Mg2HfBiO6 in R3 was studied in PET-MAD-S 1.6 (machine-learned potential), where its V/N equals 11.9 Å³ per atom.
Within PBEsol, HfCo2NiSi5 in No. 156 is found to have a V/N of 13.7 Å³ per atom.
Within HSE06, TiZnAl in P63/mmc is found to have a V/N of 15.4 Å³ per atom.
Within PBEsol, MnPtCo3Ni3 in No. 38 is found to have a V/N of 11.3 Å³ per atom.
C20H16Br2 in No. 2 (under biaxial strain of -0.75% in the (001) plane) was studied in rVV10, where its V/N equals 10.1 Å³ per atom. Experimentally, unstrained C20H16Br2 (P-1) has a volume of 10.60 Å³/atom (133 K, diffraction).
V2Cr2C3 in C2/m was studied in r²SCAN, where its V/N equals 9.7 Å³ per atom.
Within HSE06, Ag2InSn in No. 11 (remark: doubtful: it relaxed to a cell whose proportions differ from the given one's by over 8%) is found to have a V/N of 21.7 Å³ per atom.
ScSb2 in No. 129 was studied in HSE06, where its V/N equals 24.6 Å³ per atom.
Ba2CoZnO2S2 in No. 156 was studied in CHGNet 0.3.0 (machine-learned potential), where its V/N equals 21.8 Å³ per atom.
MgLa3Ce3Sn in P-4m2 was studied in SevenNet-l3i5 (machine-learned potential), where its V/N equals 30.3 Å³ per atom.
SnHg2Be3Se6 in No. 5 was studied in r²SCAN, where its V/N equals 26.8 Å³ per atom.
NbInF3 in No. 221 was studied in HSE06, where its V/N equals 15.9 Å³ per atom.
Within PBEsol, Fe6PtPd in No. 225 is found to have a V/N of 12.4 Å³ per atom.
Ti2Co2SiGe in No. 26 (Pmc21 configuration, 25% heteroatomic pairs) was studied in r²SCAN, where its V/N equals 13.2 Å³ per atom.
Within BEEF-vdW, C18H12Br4 in No. 2 is found to have a V/N of 14.5 Å³ per atom.
yttrium oxyiodide (YOI) in No. 166 was studied in HSE06+D3, where its V/N equals 23.7 Å³ per atom.
LuScCu2O2Se2 in No. 99 was studied in r²SCAN, where its V/N equals 15.3 Å³ per atom.
Within r²SCAN+D3(BJ)-ATM, Pd5Ag in No. 12 is found to have a V/N of 15.1 Å³ per atom.
Within PBEsol, AgSc4AlSe8 in No. 111 is found to have a V/N of 27.5 Å³ per atom.
Ti4MoRu3 in No. 123 was studied in r²SCAN, where its V/N equals 14.8 Å³ per atom.
Nb4InAlC2 in No. 187 was studied in LDA, where its V/N equals 14.7 Å³ per atom.
NbW2MoSe8 in No. 156 was studied in rVV10, where its V/N equals 21.7 Å³ per atom.
FeCo3Pt in No. 11 (under biaxial strain of +0.75% in the (001) plane) was studied in EAM (force field), where its V/N equals 11.8 Å³ per atom.
Within HSE06, Mo2NbW5 in Cmmm is found to have a V/N of 15.9 Å³ per atom.